{"compound": "Ca2HP", "space_group": "P-6m2, #187", "system": "under 6 GPa", "method": "SCAN", "mean atomic volume [Å³ per atom]": 23.7}
{"compound": "Mo", "system": "(001) plane strained biaxially by +2.4%", "experiment": "unstrained Mo (Im-3m): volume = 15.57 Å³/atom (diffraction)", "method": "PBEsol", "mean atomic volume [Å³ per atom]": 15.8}